Boltzmann equation in the hybrid HSE06 gives AlCuTe2 (#122) a proportion of lattice thermal conductivity due to interband phonon tunnelling at 300 K (Boltzmann transport, HSE06) of 1.24 %, a κL,max/κL,min at 300 K (HSE06, BTE) of 1.02, a lowest principal lattice thermal conductivity (LTC) at 300 K from an HSE06 phonon BTE calculation of 8.34 W/m·K, a phonon ⟨Γ/ω⟩ at 300 K (HSE06, BTE) of 1.09 % and a κl,avg (HSE06, T = 300 K) of 8.39 W/m·K. Experiment gives it a thermal conductivity of 0.032 W/(cm K) (chalcopyrite).

Boltzmann equation in the hybrid HSE06 predicts that antifluorite Mg2Ge (#225) has a proportion of lattice thermal conductivity due to interband phonon tunnelling at 300 K (Boltzmann transport, HSE06) of 2.14 %, a κL,max/κL,min at 300 K (HSE06, BTE) of 1.00, a lowest principal lattice thermal conductivity (LTC) at 300 K from an HSE06 phonon BTE calculation of 9.49 W/m·K, a mean fractional phonon linewidth ⟨Γ/ω⟩ at T = 300 K from HSE06 of 1.2 % and a κl,avg (HSE06, T = 300 K) of 9.49 W/m·K. In the lab, it shows a thermal conductivity of 6.6 W/(m K) (300 K).

Boltzmann equation in the hybrid HSE06 gives Al3O3N (R-3m) a proportion of lattice thermal conductivity due to interband phonon tunnelling at 300 K (Boltzmann transport, HSE06) of 1.64 %, a κL,max/κL,min at 300 K (HSE06, BTE) of 1.10, a lowest principal lattice thermal conductivity (LTC) at 300 K from an HSE06 phonon BTE calculation of 40.28 W/m·K, a phonon ⟨Γ/ω⟩ at 300 K (HSE06, BTE) of 0.67 %, a mean phonon thermal conductivity at 300 K from Boltzmann transport with the HSE06 hybrid functional of 41.63 W/m·K and a directionally averaged HSE06 κL at 300 K with 20 nm grains of 10.9 W/m·K.

Boltzmann equation in the hybrid HSE06 predicts that monoclinic NbAlO4 has a proportion of lattice thermal conductivity due to interband phonon tunnelling at 300 K (Boltzmann transport, HSE06) of 2.37 %, a κL,max/κL,min at 300 K (HSE06, BTE) of 1.45, a lowest principal lattice thermal conductivity (LTC) at 300 K from an HSE06 phonon BTE calculation of 15.04 W/m·K, a mean fractional phonon linewidth ⟨Γ/ω⟩ at T = 300 K from HSE06 of 1.3 % and a mean phonon thermal conductivity at 300 K from Boltzmann transport with the HSE06 hybrid functional of 17.39 W/m·K. Measurements on it find a thermal conductivity of 2 W/(m K) (polycrystal, 90.6% dense, 298 K, laser flash with DSC heat capacity).

Boltzmann equation in the hybrid HSE06 predicts that LSO (Lu2SiO5) has a proportion of lattice thermal conductivity due to interband phonon tunnelling at 300 K (Boltzmann transport, HSE06) of 10.84 %, a κL,max/κL,min at 300 K (HSE06, BTE) of 1.31, a lowest principal lattice thermal conductivity (LTC) at 300 K from an HSE06 phonon BTE calculation of 2.88 W/m·K, a phonon ⟨Γ/ω⟩ at 300 K (HSE06, BTE) of 1.86 % and a κl,avg (HSE06, T = 300 K) of 3.46 W/m·K. Measurements on it find a thermal conductivity of 5.3 W/(m K) (monoclinic C, single crystal).

Boltzmann equation in the hybrid HSE06 gives wolframite-type TaScO4 a proportion of lattice thermal conductivity due to interband phonon tunnelling at 300 K (Boltzmann transport, HSE06) of 4.02 %, a κL,max/κL,min at 300 K (HSE06, BTE) of 1.72, a lowest principal lattice thermal conductivity κ_lat at T = 300 K with the HSE06 hybrid functional of 7.02 W/m·K, a phonon ⟨Γ/ω⟩ at 300 K (HSE06, BTE) of 1.55 % and a mean phonon thermal conductivity at 300 K from Boltzmann transport with the HSE06 hybrid functional of 9.67 W/m·K.

Boltzmann equation in the hybrid HSE06 predicts that BaGe6N8 (Imm2) has a proportion of lattice thermal conductivity due to interband phonon tunnelling at 300 K (Boltzmann transport, HSE06) of 2.74 %, a phonon ⟨Γ/ω⟩ at 300 K (HSE06, BTE) of 0.87 % and a κl,avg (HSE06, T = 300 K) of 9.92 W/m·K.

Boltzmann equation in the hybrid HSE06 predicts that Ca4MgZn(AsO4)4·4H2O (P-1) has a proportion of lattice thermal conductivity due to interband phonon tunnelling at 300 K (Boltzmann transport, HSE06) of 22.00 %, a κL,max/κL,min at 300 K (HSE06, BTE) of 1.51, a lowest principal lattice thermal conductivity (LTC) at 300 K from an HSE06 phonon BTE calculation of 1.95 W/m·K, a phonon ⟨Γ/ω⟩ at 300 K (HSE06, BTE) of 2.90 % and a κl,avg (HSE06, T = 300 K) of 2.47 W/m·K.

Boltzmann equation in the hybrid HSE06 predicts that monoclinic Ga2O3 has a proportion of lattice thermal conductivity due to interband phonon tunnelling at 300 K (Boltzmann transport, HSE06) of 2.02 %, a κL,max/κL,min at 300 K (HSE06, BTE) of 1.65, a lowest principal lattice thermal conductivity (LTC) at 300 K from an HSE06 phonon BTE calculation of 12.57 W/m·K, a phonon ⟨Γ/ω⟩ at 300 K (HSE06, BTE) of 1.42 %, a mean phonon thermal conductivity at 300 K from Boltzmann transport with the HSE06 hybrid functional of 16.34 W/m·K and a directionally averaged HSE06 κL at 300 K with 20 nm grains of 5.7 W/m·K. As measured, it has a thermal conductivity of 21 W/(m K) (β).

Boltzmann equation in the hybrid HSE06 gives clinopyroxene MgGeO3 (C2/c) a proportion of lattice thermal conductivity due to interband phonon tunnelling at 300 K (Boltzmann transport, HSE06) of 4.73 %, a κL,max/κL,min at 300 K (HSE06, BTE) of 1.92, a lowest principal lattice thermal conductivity (LTC) at 300 K from an HSE06 phonon BTE calculation of 8.28 W/m·K, a phonon ⟨Γ/ω⟩ at 300 K (HSE06, BTE) of 1.23 %, a mean phonon thermal conductivity at 300 K from Boltzmann transport with the HSE06 hybrid functional of 10.87 W/m·K and a directionally averaged HSE06 κL at 300 K with 20 nm grains of 4.07 W/m·K.

Boltzmann equation in the hybrid HSE06 predicts that SrSi6N8 (#44) has a proportion of lattice thermal conductivity due to interband phonon tunnelling at 300 K (Boltzmann transport, HSE06) of 2.83 % and a mean fractional phonon linewidth ⟨Γ/ω⟩ at T = 300 K from HSE06 of 1.0 %.

Boltzmann equation in the hybrid HSE06 gives DyAsO4 (I41/amd) a proportion of lattice thermal conductivity due to interband phonon tunnelling at 300 K (Boltzmann transport, HSE06) of 2.89 %, a κL,max/κL,min at 300 K (HSE06, BTE) of 1.33, a lowest principal lattice thermal conductivity κ_lat at T = 300 K with the HSE06 hybrid functional of 9.00 W/m·K, a phonon ⟨Γ/ω⟩ at 300 K (HSE06, BTE) of 1.31 % and a mean phonon thermal conductivity at 300 K from Boltzmann transport with the HSE06 hybrid functional of 10.01 W/m·K.

Boltzmann equation in the hybrid HSE06 predicts that AlZnPSe (#160) has a proportion of lattice thermal conductivity due to interband phonon tunnelling at 300 K (Boltzmann transport, HSE06) of 0.00 %, a κL,max/κL,min at 300 K (HSE06, BTE) of 1.32, a lowest principal lattice thermal conductivity (LTC) at 300 K from an HSE06 phonon BTE calculation of 20.19 W/m·K, a phonon ⟨Γ/ω⟩ at 300 K (HSE06, BTE) of 0.70 %, a mean phonon thermal conductivity at 300 K from Boltzmann transport with the HSE06 hybrid functional of 24.47 W/m·K and a directionally averaged HSE06 κL at 300 K with 20 nm grains of 5.6 W/m·K.

Boltzmann equation in the hybrid HSE06 predicts that Be2MgSe3 (#9) has a proportion of lattice thermal conductivity due to interband phonon tunnelling at 300 K (Boltzmann transport, HSE06) of 0.88 %, a lattice thermal conductivity anisotropy κ_max/κ_min at 300 K (HSE06) of 1.05, a lowest principal lattice thermal conductivity κ_lat at T = 300 K with the HSE06 hybrid functional of 19.4 W/m·K, a mean fractional phonon linewidth ⟨Γ/ω⟩ at T = 300 K from HSE06 of 0.5 % and a mean phonon thermal conductivity at 300 K from Boltzmann transport with the HSE06 hybrid functional of 19.74 W/m·K.

Boltzmann equation in the hybrid HSE06 gives alpha-MnMoO4-type VCrO4 a proportion of lattice thermal conductivity due to interband phonon tunnelling at 300 K (Boltzmann transport, HSE06) of 4.51 % and a phonon ⟨Γ/ω⟩ at 300 K (HSE06, BTE) of 1.22 %.

Boltzmann equation in the hybrid HSE06 gives orthorhombic SnCaO3 a proportion of lattice thermal conductivity due to interband phonon tunnelling at 300 K (Boltzmann transport, HSE06) of 8.11 %, a κL,max/κL,min at 300 K (HSE06, BTE) of 1.09, a lowest principal lattice thermal conductivity (LTC) at 300 K from an HSE06 phonon BTE calculation of 6.34 W/m·K, a phonon ⟨Γ/ω⟩ at 300 K (HSE06, BTE) of 2.07 %, a mean phonon thermal conductivity at 300 K from Boltzmann transport with the HSE06 hybrid functional of 6.70 W/m·K and a directionally averaged HSE06 κL at 300 K with 20 nm grains of 3.17 W/m·K. In the lab, it shows a thermal conductivity of 0.0333 W/(cm K) (ceramic, 338.6 K, sample density 5.08 g/cm3, water absorption 0.57%, longitudinal heat flow).

Boltzmann equation in the hybrid HSE06 predicts that Zr2MnSe4 (#12) has a proportion of lattice thermal conductivity due to interband phonon tunnelling at 300 K (Boltzmann transport, HSE06) of 8.20 % and a phonon ⟨Γ/ω⟩ at 300 K (HSE06, BTE) of 2.97 %.

Boltzmann equation in the hybrid HSE06 predicts that V3AlO9 (#15) has a proportion of lattice thermal conductivity due to interband phonon tunnelling at 300 K (Boltzmann transport, HSE06) of 44.18 %, a lattice thermal conductivity anisotropy κ_max/κ_min at 300 K (HSE06) of 1.16, a lowest principal lattice thermal conductivity κ_lat at T = 300 K with the HSE06 hybrid functional of 1.72 W/m·K, a mean fractional phonon linewidth ⟨Γ/ω⟩ at T = 300 K from HSE06 of 5.8 % and a mean phonon thermal conductivity at 300 K from Boltzmann transport with the HSE06 hybrid functional of 1.88 W/m·K.

Boltzmann equation in the hybrid HSE06 predicts that Ni2CdTeO6 (#146) has a proportion of lattice thermal conductivity due to interband phonon tunnelling at 300 K (Boltzmann transport, HSE06) of 3.58 % and a phonon ⟨Γ/ω⟩ at 300 K (HSE06, BTE) of 1.86 %.

Boltzmann equation in the hybrid HSE06 predicts that MgAg2SiTe4 (#121) has a proportion of lattice thermal conductivity due to interband phonon tunnelling at 300 K (Boltzmann transport, HSE06) of 6.37 %, a κL,max/κL,min at 300 K (HSE06, BTE) of 1.30, a lowest principal lattice thermal conductivity (LTC) at 300 K from an HSE06 phonon BTE calculation of 1.17 W/m·K, a mean fractional phonon linewidth ⟨Γ/ω⟩ at T = 300 K from HSE06 of 3.2 % and a mean phonon thermal conductivity at 300 K from Boltzmann transport with the HSE06 hybrid functional of 1.40 W/m·K.

Boltzmann equation in the hybrid HSE06 predicts that murdochite-type MnNi6O8 (#225) has a proportion of lattice thermal conductivity due to interband phonon tunnelling at 300 K (Boltzmann transport, HSE06) of 3.00 % and a phonon ⟨Γ/ω⟩ at 300 K (HSE06, BTE) of 1.80 %.

Boltzmann equation in the hybrid HSE06 gives Al2Ge2O7 (#15) a proportion of lattice thermal conductivity due to interband phonon tunnelling at 300 K (Boltzmann transport, HSE06) of 4.38 %, a κL,max/κL,min at 300 K (HSE06, BTE) of 1.07, a lowest principal lattice thermal conductivity (LTC) at 300 K from an HSE06 phonon BTE calculation of 12.21 W/m·K, a phonon ⟨Γ/ω⟩ at 300 K (HSE06, BTE) of 1.23 % and a κl,avg (HSE06, T = 300 K) of 12.73 W/m·K.

Boltzmann equation in the hybrid HSE06 gives Ca2InTaO6 (P21/c) a proportion of lattice thermal conductivity due to interband phonon tunnelling at 300 K (Boltzmann transport, HSE06) of 12.37 %, a κL,max/κL,min at 300 K (HSE06, BTE) of 1.15, a lowest principal lattice thermal conductivity (LTC) at 300 K from an HSE06 phonon BTE calculation of 4.37 W/m·K, a phonon ⟨Γ/ω⟩ at 300 K (HSE06, BTE) of 2.53 % and a κl,avg (HSE06, T = 300 K) of 4.7 W/m·K.

Boltzmann equation in the hybrid HSE06 predicts that AlGeO3 (#162) has a proportion of lattice thermal conductivity due to interband phonon tunnelling at 300 K (Boltzmann transport, HSE06) of 1.00 %, a κL,max/κL,min at 300 K (HSE06, BTE) of 1.50, a lowest principal lattice thermal conductivity (LTC) at 300 K from an HSE06 phonon BTE calculation of 33.86 W/m·K, a phonon ⟨Γ/ω⟩ at 300 K (HSE06, BTE) of 0.60 % and a κl,avg (HSE06, T = 300 K) of 45.05 W/m·K.

Boltzmann equation in the hybrid HSE06 gives BaPo (#225) a proportion of lattice thermal conductivity due to interband phonon tunnelling at 300 K (Boltzmann transport, HSE06) of 0.76 %, a κL,max/κL,min at 300 K (HSE06, BTE) of 1.00, a lowest principal lattice thermal conductivity κ_lat at T = 300 K with the HSE06 hybrid functional of 4.96 W/m·K, a phonon ⟨Γ/ω⟩ at 300 K (HSE06, BTE) of 1.24 % and a mean phonon thermal conductivity at 300 K from Boltzmann transport with the HSE06 hybrid functional of 4.96 W/m·K.

Boltzmann equation in the hybrid HSE06 predicts that Ga8Os3Lu3Sb (#221) has a proportion of lattice thermal conductivity due to interband phonon tunnelling at 300 K (Boltzmann transport, HSE06) of 8.52 % and a phonon ⟨Γ/ω⟩ at 300 K (HSE06, BTE) of 1.96 %.

Boltzmann equation in the hybrid HSE06 gives Pb3GeO5 (P21) a proportion of lattice thermal conductivity due to interband phonon tunnelling at 300 K (Boltzmann transport, HSE06) of 39.93 %, a κL,max/κL,min at 300 K (HSE06, BTE) of 1.33, a lowest principal lattice thermal conductivity κ_lat at T = 300 K with the HSE06 hybrid functional of 0.665 W/m·K, a phonon ⟨Γ/ω⟩ at 300 K (HSE06, BTE) of 7.61 % and a mean phonon thermal conductivity at 300 K from Boltzmann transport with the HSE06 hybrid functional of 0.74 W/m·K.

Boltzmann equation in the hybrid HSE06 gives YS2 (#12) a proportion of lattice thermal conductivity due to interband phonon tunnelling at 300 K (Boltzmann transport, HSE06) of 1.43 %, a κL,max/κL,min at 300 K (HSE06, BTE) of 1.26, a lowest principal lattice thermal conductivity (LTC) at 300 K from an HSE06 phonon BTE calculation of 7.47 W/m·K, a phonon ⟨Γ/ω⟩ at 300 K (HSE06, BTE) of 1.05 % and a κl,avg (HSE06, T = 300 K) of 8.24 W/m·K.

Boltzmann equation in the hybrid HSE06 predicts that NiSb2O4 (#135) has a proportion of lattice thermal conductivity due to interband phonon tunnelling at 300 K (Boltzmann transport, HSE06) of 10.16 % and a phonon ⟨Γ/ω⟩ at 300 K (HSE06, BTE) of 2.17 %.

Boltzmann equation in the hybrid HSE06 predicts that VCa2N3 (#15) has a proportion of lattice thermal conductivity due to interband phonon tunnelling at 300 K (Boltzmann transport, HSE06) of 18.54 %, a κL,max/κL,min at 300 K (HSE06, BTE) of 1.11, a lowest principal lattice thermal conductivity (LTC) at 300 K from an HSE06 phonon BTE calculation of 2.99 W/m·K, a phonon ⟨Γ/ω⟩ at 300 K (HSE06, BTE) of 2.43 % and a κl,avg (HSE06, T = 300 K) of 3.15 W/m·K.

Boltzmann equation in the hybrid HSE06 predicts that AlN (F-43m) has a proportion of lattice thermal conductivity due to interband phonon tunnelling at 300 K (Boltzmann transport, HSE06) of 0.57 %, a κL,max/κL,min at 300 K (HSE06, BTE) of 1.00, a lowest principal lattice thermal conductivity (LTC) at 300 K from an HSE06 phonon BTE calculation of 313.63 W/m·K, a phonon ⟨Γ/ω⟩ at 300 K (HSE06, BTE) of 0.18 % and a κl,avg (HSE06, T = 300 K) of 313.6 W/m·K. Experiment gives AlN (P63mc) a thermal conductivity of 285 W/(m K) (295 K).

Boltzmann equation in the hybrid HSE06 predicts that BaY2NiO5 (Immm) has a proportion of lattice thermal conductivity due to interband phonon tunnelling at 300 K (Boltzmann transport, HSE06) of 18.32 % and a mean fractional phonon linewidth ⟨Γ/ω⟩ at T = 300 K from HSE06 of 5.5 %.